We ran DFT-HSE06 on Al₃SbAs₂ [Imm2, orthorhombic] and found that its computed direct band gap is 1.64 eV.

When Ga₂IrO₆ [C2, monoclinic] is calculated with DFT-HSE06, the computed direct band gap is 1.43 eV.

We ran DFT-HSE06 on MnTi₂O₆ [Pbcn, orthorhombic] and found that its computed direct band gap is 3.18 eV, its D_calc is 4.68 g/cm3 and its energy above the convex hull of competing phases is 41 meV/atom.

We ran DFT-HSE06 on MoB₂O₆ [Cm, monoclinic] and found that its computed direct band gap is 4.47 eV.

We ran r²SCAN+rVV10 on Ga4Al2Te3S3 [Cm] and found that its computed direct band gap is 1.63 eV.

When ZrC₂O₆ [P1̄, triclinic] is calculated with r²SCAN+rVV10, the computed direct band gap is 4.40 eV.

We ran DFT-r2SCAN on TiSiTe₃ [P1̄, triclinic] and found that its computed direct band gap is 0.40 eV and its computed electronic band gap E_g with SOC included is 0.35 eV.

We ran r²SCAN+U on Ni₂P₂O₇ [Fdd2, orthorhombic] and found that its computed direct band gap is 3.90 eV.

We ran DFT-HSE06 on Li₂AgSiO₄ [C2/c, monoclinic] and found that its computed direct band gap is 2.10 eV.

We ran DFT-HSE06 on orthorhombic perovskite SrPbO₃ and found that its computed direct band gap is 1.38 eV and its computed electronic band gap E_g with SOC included is 1.36 eV. As measured, it has a band gap of 1.76 eV (optical).

When AgAlO₂ [I4̄m2, tetragonal] is calculated with DFT-r2SCAN, the computed direct band gap is 3.16 eV.

We ran DFT-HSE06 on InAlTe2 [P3m1] and found that its computed direct band gap is 0.86 eV.